Calculated properties

With r²SCAN, we obtain for trigonal Ga$_{2}$Mg$_{2}$S$_{2}$Se$_{3}$ (space group P$\bar{3}$m1, #164) an electronic part of the relative permittivity at the r²SCAN level of 5.68.

With r²SCAN, we obtain for beta-B$_{4}$BaO$_{7}$ an electronic part of the relative permittivity at the r²SCAN level of 3.15.

With r²SCAN, we obtain for tetragonal In$_{2}$S$_{8}$Zn$_{5}$ (space group I$\bar{4}$m2, #119) an electronic part of the relative permittivity at the r²SCAN level of 5.56.

When SeZn (F-43m) is measured, the electronic permittivity is 5.9. Calculations on cubic SeZn with r²SCAN yield an electronic part of the relative permittivity at the r²SCAN level of 6.42.

With r²SCAN, we obtain for CaFe2O4-type BaLa$_{2}$O$_{4}$ an electronic part of the relative permittivity at the r²SCAN level of 4.22.

With r²SCAN, we obtain for orthorhombic MgO$_{4}$Te (space group Cmcm, #63) an electronic part of the relative permittivity at the r²SCAN level of 3.22.

With r²SCAN, we obtain for O$_{4}$SiZn$_{2}$-IV an electronic part of the relative permittivity at the r²SCAN level of 3.19.

With r²SCAN, we obtain for monoclinic Cu$_{2}$In$_{2}$S$_{5}$Zn (space group Cm, #8) an electronic part of the relative permittivity at the r²SCAN level of 8.11.